Simulation summary

Y₂S₂Te (#139) (same cell size and shape as Bi₂S₂Te) was studied in r2SCAN, where its onset of the high-absorption region (α ≥ 10/μm) equals 2.257 eV, its reflectivity at 589 nm equals 29.91 %, its n at 589 nm equals 3.366, its imaginary part of the refractive index at 589 nm equals 0.384, its n at 193 nm equals 1.764 and its imaginary part of the refractive index at 193 nm equals 1.314.
Within SevenNet-0 (machine-learned potential), KAg₃ZnC₆N₆ (#149) is found to have a ΔE_f of 0.14 eV atom⁻¹.
K₄InBrCl₄ (#8) (biaxially strained by -1.2% in the (001) plane) was studied in PBEsol (remark: doubtful), where its conduction-band effective mass equals 0.59 m0.
In the lab, LuGa3 (Pm-3m) shows a band gap of 0 eV (a metal, no gap). Within r²SCAN-L, L12 LuGa₃ is found to have a calculated bandgap energy of 0.00 eV.
Ga₄BP₅ (#160) was studied in PBEsol, where its conduction-band effective mass equals 0.24 m0.
Within PBEsol, RbCdCl₂Br (#123) is found to have a volume of 29.3 A^3/atom.
CsAg₂AuS₂ (#15) (same cell size and shape as RbAg₂AuS₂) was studied in r²SCANh, where its calculated bandgap energy equals 2.53 eV.
Cr₂Pd₃Pt₅ (#6) (FM ordering) was studied in AM05, where its total magnetic moment per atom equals 0.53 μB per atom.
Within PBEsol+DMFT, MnFe₂PtPd₂ (#12) (same cell size and shape as MnFe₂PtNi₂) is found to have a largest lasting magnetic moment of any d shell in the paramagnetic regime of 3.417 μB and a maximum equal-time d-shell moment of 3.611 μB.
CoGeSi (#194) was studied in MACE-MPA-0 (machine-learned potential) (remark: without LO-TO splitting), where its highest phonon wavenumber at q = 0 (without LO–TO splitting) equals 329 1/cm.
Within r²SCAN+D3(BJ), C10H6Ga2F4N4 (C2/m) is found to have a calculated bandgap energy of 4.16 eV.
Sc₄BiTe₃ (#47) (same cell size and shape as Sc₄BiSe₃) was studied in r2SCAN, where its calculated bandgap energy equals 0.00 eV.